Calculated properties

compound	space group	case	functional	remark	E_vac − E_CBM [eV]	lab value
CdO	-	(10-10) film, about 13 Å thick	PBEsol	-	5.44	-
MgPbS₂	#12	(100) facet, 22.5 Å thick	r2SCAN+rVV10	-	2.98	-
PtSnMoS6	P312	sheet, 1 layer	HSE06	-	5.44	-
In2SeS	Pmn21	(100) surface, 10.1 Å film	HSE06	-	4.04	-
TaGaOCl₄	#5	2D form, number of layers: 3	rVV10	-	5.34	-
CdZn3Se2Te2	R3m	(11-20) surface, 4.2 Å film	r2SCAN	-	3.16	-
Y₂CN₂O₂	#164	(112̄0) facet, 5.5 Å thick	r2SCAN	-	1.36	-
zirconium diselenide	#166	2D form, number of layers: 4	r2SCAN+D3(BJ)-ATM	-	5.30	ZrSe2 (P-3m1): electron affinity 5.02 eV ((001) face, photoemission threshold minus known band gap)
NaH	Fm-3m	(001) surface, 7.2 Å film	PBEsol	-	0.94	-
Ni₂PtF₈	#12	(001) facet, 12.5 Å thick	LDA+U	not the ground state	5.70	-
TaO₂I	#63	2D form, thickness 1 layer	HSE12s	-	4.66	-
KGdPdO₃	#12	(100) facet, 18.8 Å thick	PBEsol	-	2.70	-
NaFeGe2O6	C2/c	(110) surface, 13.1 Å film	PBEsol	not the ground state	5.58	-
Cd₃Zn₂S₅	#5	(100) facet, 8.9 Å thick	PBEsol	-	4.68	-
AlSiO₃	#162	(101̄0) facet, 16.4 Å thick	rev-vdW-DF2	-	2.45	-
SrYSe2F	P4/nmm	(100) surface, 8.1 Å film	PBEsol	-	3.81	-
CdHg2Te3	Cc	(010) surface, 13.8 Å film	HSE06	-	4.21	-
Al₂SbBi	#122	(110) facet, 8.8 Å thick	r2SCAN+rVV10	-	3.98	-
GeSi5	R32	(10-11) surface, 11.1 Å film, hydrogen-capped	LDA	-	3.35	-
Ca₂Zr₃O₈	#12	(100) facet, 15.7 Å thick	SG4	-	0.72	-
Sn₃S₄Se₂	#146	2D form, number of layers: 2	LDA	doubtful	5.35	-
lanthanum aluminate	#15	(010) facet, 9.8 Å thick	PBEsol+D3	-	2.34	-
Ga₃AlPSb₃	#156	(112̄0) facet, 8.4 Å thick	PBEsol	-	3.99	-
Tl₅InS₄	#12	2D form, thickness 1 layer	r2SCAN+rVV10	-	3.80	-